Calculated properties

formula	space group	case	experiment	method	remark	result
cubic ZnTe	F$\bar{4}$3m	(001) plane strained biaxially by -1.5%	unstrained ZnTe (sphalerite, F-43m): electronic permittivity 7.28	GGA-PBE	doubtful	mean electronic dielectric constant ε$_∞$ 9.060
Ag3BO3	R32	-	volume 13.59 Å³/atom (diffraction)	GGA-PBEsol	-	mean atomic volume 12.8 Å³/atom
orthorhombic Ba$_3$ZrTi$_2$O$_9$	Cmmm	uniaxially strained by +3% along [100]	-	MACE-MPA-0+D3(BJ) (machine-learned potential)	-	total energy per atom referenced to zero strain 9.143 meV per atom; uniaxial stress (tension positive) 7.057 GPa
trigonal FePt$_2$Ni	P3m1	-	-	EAM (force field)	-	second-order elastic constant C$_{44}$ 54.54 GPa; Poisson's ratio (Hill) 0.375; polycrystalline P-wave velocity 4.077 km s⁻¹; speed of sound (shear waves, polycrystal) 1.821 km s⁻¹; elastic Debye temperature θ$_D$ 260.7 K
2H-CuAlO$_2$	P6$_3$/mmc	(0001) plane strained biaxially by -1%	-	rigid-ion Morse (force field)	-	total energy per atom referenced to zero strain 2.461 meV per atom; average of the two in-plane principal stresses (tension taken as positive) -4.085 GPa
InSbTe$_3$	-	sheet, biaxially strained in plane by -1%	-	GGA-PBEsol	doubtful	electron affinity 4.55 eV
trigonal VMoSe$_3$S	P3m1	at 1 gigapascals	-	PBE+D3(BJ)	-	length of lattice vector a 3.234 Å; lattice parameter c 12.22 Å; density ρ 6.242 g/cm^3; mean distance to the closest neighbouring atom 2.453 Å; distance from vanadium to the closest atom in its first coordination shell 2.460 Å; longest V–X distance (X = first-shell neighbor) 2.464 Å
MgCu2-type ZrV$_2$	-	(001) plane strained biaxially by -3.6%	-	r2SCAN meta-GGA	-	D(E) averaged from about 0.2 eV below to about 0.2 eV above E$_F$ 1.813 states/eV per atom; total energy per atom referenced to zero strain 5.855 meV per atom; average of the two in-plane principal stresses (tension taken as positive) -3.637 GPa
TiNbVN3	P-6m2	P-6m2 order with 0% unlike pairs	-	GGA-PBE	-	mean atomic volume 9.8 Å³/atom
monoclinic ordered HfSe$_{1.5}$Te$_{0.5}$	Cm	Cm site ordering	-	MACE-MPA-0+D3(BJ) (machine-learned potential)	-	configurational energy (P21/m ordering taken as zero) -1.434 meV per atom
orthorhombic AgCuSn$_8$	C222	-	-	PET-MAD-S 1.6 (machine-learned potential)	-	lowest zone-centre optic mode frequency (negative when imaginary) 27.10 1/cm
CuSbTe2	P3m1	-	-	DFT-LDA	-	ΔE$_f$ 0.14 eV atom⁻¹
tetragonal BaMn$_2$Sb$_2$	I4/mmm	uniaxially strained by +1.2% along [110]	-	GGA-PBEsol	not the ground state	mean atomic volume 24.8 Å³/atom
trigonal MoVS$_3$Se	P3m1	-	-	r2SCAN meta-GGA	-	magnetization M 0.15 μ_B/atom
monoclinic ordered W$_{0.5}$Mo$_{0.5}$Se$_2$	P2$_1$/m	-	-	rev-vdW-DF2	doubtful: it includes the strain energy of another functional's geometry	ΔE$_f$ -0.51 eV atom⁻¹
tetragonal RuAg	P4/mmm	-	-	r2SCAN meta-GGA	-	calculated bandgap energy 0.00 eV
trigonal Sn$_3$Ge$_4$C	P3m1	(10$\bar{1}$0) plane strained biaxially by -2.25%	-	r2SCAN meta-GGA	-	D(E) averaged from about 0.2 eV below to about 0.2 eV above E$_F$ 0.096 states/eV per atom
trigonal InGa$_5$As$_3$Bi$_3$	P3m1	-	-	DFT-LDA	-	density ρ 6.690 g/cm^3; mean distance to the closest neighbouring atom 2.550 Å; length of lattice vector a 4.234 Å; lattice parameter c 21.02 Å; mean distance between the bismuth site and the 4 closest atoms 2.665 Å
SnGe4Pb	P3m1	-	-	PET-OMat-S (machine-learned potential)	-	mean atomic volume 29.2 Å³/atom
tetragonal ZrSi$_2$N$_4$	I$\bar{4}$2d	-	-	PET-OMat-S (machine-learned potential)	-	ΔE$_f$ -1.17 eV atom⁻¹
trigonal SbGaN$_2$	P3m1	-	-	SevenNet-l3i5 (machine-learned potential)	doubtful: it relaxed to a cell whose proportions differ from the given one's by over 8%	mean atomic volume 15.1 Å³/atom
ordered SbTa$_{0.5}$Nb$_{0.5}$S$_4$	-	sheet, biaxially strained in plane by -0.5%	-	PET-OMAD-S (machine-learned potential)	-	total energy per atom referenced to zero strain 0.463 meV per atom; mean in-plane stress (σ$_{xx}$ + σ$_{yy}$)/2 (negative in compression) -0.388 N/m
tetragonal AuCu$_2$AsS$_4$	P$\bar{4}$2m	-	-	PET-MAD-S 1.6 (machine-learned potential)	-	ΔE$_f$ -0.14 eV atom⁻¹
rhombohedral Nb$_3$Mo$_3$Co$_7$	R3m	+2% strain along [0001], no Poisson relaxation	-	GGA-PBE	-	D(E) averaged from about 0.4 eV below to about 0.4 eV above E$_F$ 1.324 states/eV per atom; total energy per atom referenced to zero strain 7.188 meV per atom; uniaxial stress (tension positive) 8.400 GPa